Simulation summary

Q: What does vdW-DF2 give for Zn2Co2N [P4/mmm]?
A: The atomic volume is 12 A^3/atom.

Task: estimate the HSE06 result for W3VCN [Imm2] (-3% biaxial strain parallel to (010)).
Answer: atomic volume 11 A^3/atom

Q: What does optB86b-vdW give for CdBeSSe [P3m1]?
A: The atomic volume is 21 A^3/atom.

Task: estimate the LDA result for B2 VRu.
Answer: atomic volume 13 A^3/atom
Measurements on it find a volume of 13.50 Å³/atom (diffraction).

Task: estimate the r2SCAN result for CdInBiSe [R3m].
Answer: atomic volume 34 A^3/atom

Task: estimate the SG4 result for Mo2BGe [P63/mmc].
Answer: atomic volume 13 A^3/atom

Task: estimate the PBEsol result for NaCaAsO4 [I-4].
Answer: atomic volume 17 A^3/atom
As measured, NaCaAsO4 (Pnma) has a volume of 14.32 Å³/atom (173 K, diffraction).

Q: What does r2SCAN give for Sn6SiO8 [F-43m]?
A: The atomic volume is 19 A^3/atom.
As measured, Sn6SiO8 (P63mc) has a volume of 18.77 Å³/atom (diffraction).